Task: estimate the HSE result for Sc2ZnAl3 (P63/mmc).
Answer: lowest zone-center optical phonon frequency (negative if imaginary) 103.9 cm^-1

Q: What does PET-OMAD-S (machine-learned potential) give for ZrTi3C4 (Pm-3m)?
A: The E_f is -0.85 eV/atom.

Q: What does PET-OMat-S (machine-learned potential) give for Cu2ZnSnSe3S (Cm)?
A: The E_f is -0.41 eV/atom.

Q: What does HSE give for AlBP2 (R3m)?
A: The calculated minimum direct energy gap is 2.401 eV.

Q: What does PET-MAD-S 1.6 (machine-learned potential) give for Sc4AsSbBi2 (P2/m)?
A: The volume per atom is 25.0 Å³ per atom.

Q: What does r²SCAN give for MgSnN2 (Pna21)?
A: The ρ_calc is 5.099 g/cm3, the average distance from each atom to its closest neighbor is 2.071 Å, the lattice parameter a is 5.913 Å, the cell parameter along the b axis is 6.878 Å, the c-axis length is 5.477 Å and the average distance d_avg from Sn to the 4 nearest atoms is 2.070 Å.

Task: estimate the HSE result for WSi5C6 (P3m1).
Answer: D(E) averaged from about 0.4 eV below to about 0.4 eV above E_F 0.121 states/eV per atom

Task: estimate the r²SCAN result for YAlCO (P63mc).
Answer: m_h* (harmonic average over directions) 0.626 m_0

Q: What does r²SCAN+rVV10 give for SnCdS2 (P4/mmm)?
A: The D(E) averaged from about 0.2 eV below to about 0.2 eV above E_F is 0.160 states/eV per atom and the average Fermi velocity is 7.067 10⁵ m/s.

Q: What does r²SCAN give for Ruddlesden-Popper Sr3Fe2O6 (I4/mmm) (+4.5% shear strain between [001] and [110]) (remark: not the ground state)?
A: The magnetic moment per atom is 0.86 μB per atom.

Q: What does PET-OMat-S (machine-learned potential) give for Sc3AuGa2 (P4/mmm)?
A: The volume per atom is 19.3 Å³ per atom.

Task: estimate the HSEsol result for Ag (Fm-3m) (+3% biaxial strain in the (111) plane).
Answer: calculated E_gap 0.00 eV
As measured, unstrained Ag (Fm-3m) has a band gap of 0 eV (a metal, no gap).